Calculated properties

Within DFT-PBEsol, rhombohedral ZnGdPO in R-3m is found to have a volume of 16.4 Å³/atom.
Within PET-MAD-S 1.6+D3(BJ) (machine-learned potential), W4S3Se5 in P3m1 (-2% biaxial strain in the (0001) plane) is found to have a volume of 19.0 Å³/atom.
BaCaTi2O6 in P4mm (+2% biaxial strain in the (001) plane) was studied in MACE-MPA-0 (machine-learned potential), where its volume equals 13.0 Å³/atom.
MgZr2O5 in Cmcm was studied in DFT-PBEsol, where its volume equals 13.5 Å³/atom.
rhombohedral InGa2N3 in R3 (ε_[0001] = -0.8%, uniaxial) was studied in PET-OMat-S (machine-learned potential), where its volume equals 13.1 Å³/atom.
Within PET-OMat-S (machine-learned potential), rhombohedral TlAuO2 in R-3m is found to have a volume of 15.1 Å³/atom.
Within DFT-r2SCAN, hexagonal RhRu9 in P-6m2 ((0001)-plane biaxial strain: -3%) is found to have a volume of 13.0 Å³/atom.
Within DFT-PBEsol, shandite Sn2Co3S2 (ferromagnetic configuration) is found to have a volume of 15.0 Å³/atom. Experiment gives Sn2Co3S2 (R-3m) a volume of 15.54 Å³/atom (diffraction).
tetragonal TiZrBa2O6 in P4mm (initial symmetry P4mm) was studied in rigid-ion Morse (force field) (remark: doubtful), where its volume equals 13.8 Å³/atom.
Within DFT (LDA), PbSiSb2 in R3m is found to have a volume of 33.3 Å³/atom.
cubic InNi2Sb in Fm-3m (4 GPa) was studied in DFT-PBE, where its volume equals 16.2 Å³/atom.
wurtzite Si0.5Ge0.5 in P6_3mc was studied in vdW-DF, where its volume equals 23.2 Å³/atom.
Within MACE-MPA-0 (machine-learned potential), monoclinic SnZn3Pd3Ge in Pm is found to have a volume of 16.0 Å³/atom.
trigonal ordered Si0.5Ge0.25Sn0.25 in P3m1 ((0001)-plane biaxial strain: -1.5%) was studied in GFN1-xTB (tight binding), where its volume equals 24.4 Å³/atom.
Within DFT-PBEsol, Sr2HfMnO6 in P4/mmm (+1.2% biaxial strain in the (001) plane) (remark: not the ground state) is found to have a volume of 12.6 Å³/atom.
K3Na3Cu6As4 in Cm was studied in PET-OMat-S (machine-learned potential), where its volume equals 22.8 Å³/atom.
trigonal AlGa2SbN2As2 in P3m1 was studied in RPBE+D3, where its volume equals 18.0 Å³/atom.
Within PET-MAD-S 1.6 (machine-learned potential), W2AlN3 in Immm (at 12 GPa) is found to have a volume of 9.1 Å³/atom.
orthorhombic Bi2Mg in Cmcm was studied in DFT-PBEsol, where its volume equals 27.4 Å³/atom.
rhombohedral GaBNSb in R3m was studied in DFT (LDA), where its volume equals 14.8 Å³/atom.
Within DFT-PBEsol, tetragonal AlInYSb3 in I4mm is found to have a volume of 26.6 Å³/atom.
Within Stillinger-Weber (force field), CdHgSeTe in R3m (+1% biaxial strain in the (0001) plane) is found to have a volume of 31.0 Å³/atom.
Gd3ZnC in Pm-3m was studied in DFT-PBE, where its volume equals 24.1 Å³/atom.
Within DFT-PBE, trigonal FeMn4Ge3 in P-31m is found to have a volume of 13.6 Å³/atom.